Simulation summary

Compound; Symmetry; Method; Remark; Atomic volume [Å³ per atom]; observed
SnClI; Pnma; DFT (LDA); -; 29; -
Nb3WCo2Ge3; Amm2; DFT-r2SCAN; doubtful; 15; -
Ni2PdSn2; P3m1; MACE-MPA-0 (machine-learned potential); -; 17; -
SrIn2O4 (strontium indium oxide); Ama2; DFT-r2SCAN; -; 18; SrIn2O4 (Pnma): volume = 13.10 Å³/atom (diffraction)